First-principles data

Crystal	Space group	Case	Method	Remark	Highest Γ-point phonon frequency [cm^-1]	measured
hexagonal boron nitride	P-6m2	+0.5% uniaxial strain along [0001]	GFN1-xTB (tight binding)	without LO-TO splitting	1255	unstrained BN (hexagonal, AA' stacking, P63/mmc): highest zone-centre phonon = 1366 cm⁻¹ (Raman spectroscopy)
triclinic AlPS₂TeSe	P1	-	DFT-PBEsol	without LO-TO splitting	501	-
Zr2CdN	Cmcm	-	DFT-r2SCAN	without LO-TO splitting	519	-
rhombohedral Pb₂Hg₂S₃Se	R-3m	-	DFT-PBEsol	without LO-TO splitting	217	-
Sn2SiSe6	R-3	on the lattice of Sn2GeSe6	rVV10	without LO-TO splitting	304	-
CaN2Cl2	C2/m	-	r2SCAN+D3(BJ)	without LO-TO splitting	2411	-
Zn2Ge2P2SbAs	P1	-	DFT-PBEsol	without LO-TO splitting	360	-
hexagonal CdAgBi	P6₃mc	on the lattice of SrAgBi	SevenNet-0 (machine-learned potential)	without LO-TO splitting	129	-
orthorhombic Hf₂NbIrO₈	Cmm2	-	DFT-r2SCAN	without LO-TO splitting	798	-
monoclinic RaS₂	C2/c	-0.8% biaxial strain in the (001) plane	HISS	without LO-TO splitting	519	-
tetragonal Mg₃CdSe₄	P-4m2	-	DFT (LDA)	without LO-TO splitting	332	-
monoclinic BiInS₃	P2₁/m	-	DFT-r2SCAN	without LO-TO splitting	304	-
tetragonal Ga₂AlP₂As	I-4m2	-	WC	without LO-TO splitting	432	-
cubic RuCu₃	Pm-3m	-	DFT-HSE06	without LO-TO splitting	244	-
SrCaI4	P2/m	+2% biaxial strain in the (100) plane, other dimensions held	SevenNet-0+D3(BJ) (machine-learned potential)	without LO-TO splitting	166	-
hexagonal Zr₄InAl	P-6m2	-	DFT-r2SCAN	without LO-TO splitting	277	-